At the hybrid DFT (HSE06) level, Cr2AlN (P63/mmc, No. 194) shows a DOS within ~0.2 eV of EF of 0.336 states/eV per atom, a spin polarization near the Fermi level of -1.95 % and a largest local spin magnetic moment μ_spin of 2.722 μB.

According to DFT (r2SCAN), HfNb6C2N5 (Imm2, No. 44) (at a pressure of 8 GPa) has a longest C bond length in the first coordination shell of 2.219 Å and a volume change of -2.501 %.

According to DFT (r2SCAN), YCr2AlO6 (R3, No. 146) (R3 ordered phase, 12% dissimilar pairs) (remark: not the ground state) has a magnetic moment per atom of 0.60 μB per atom.

At the DFT (r2SCAN) level, ZrGa2F8 (C2/m, No. 12) shows a hole eff. mass (directional harmonic avg.) of 1.797 m_e.

At the MACE-MPA-0 (machine-learned potential) level, Zr2N2O (C2/m) (+1% biaxial strain in the (100) plane) shows a volume per atom of 12.7 A^3/atom.

According to r²SCAN+D3(BJ), β-InSe (P63/mmc) has a theoretical min. direct gap of 0.867 eV. As measured, InSe (P63/mmc) has a band gap of 1.34 eV (single crystal, 17 K, optical absorption edge).

At the rev-vdW-DF2 level, indium monosulfide (P63/mmc, No. 194) shows a hole eff. mass (directional harmonic avg.) of 0.230 m_e.

At the DFT (LDA) level, copper(I) tetracyanoborate (P-43m, No. 215) shows a theoretical bandgap of 3.27 eV.

According to SevenNet-l3i5 (machine-learned potential), NiCr2SnO6 (R3) (-0.75% biaxial strain in the (11-20) plane) has a volume per atom of 10.8 A^3/atom.

According to DFT (r2SCAN), Ga4Al2As3Sb3 (P3m1) (+1.5% biaxial strain in the (0001) plane) has an ε⊥ (normal to the (0001) plane) of -0.646 %.

At the r²SCAN+D3(BJ) level, C10Br22 (P-1) shows a ν (Hill average) of 0.297.

At the DFT (r2SCAN) level, Co4Ga (I4/m, No. 87) ((001) in-plane biaxial strain of -3.6%) (remark: doubtful) shows an orbital magnetic moment μL of the most magnetic species of 0.064 μB, a strain-induced change in total energy of 21.73 meV/atom and an average in-plane normal stress (+ tensile, − compressive) of -9.699 GPa.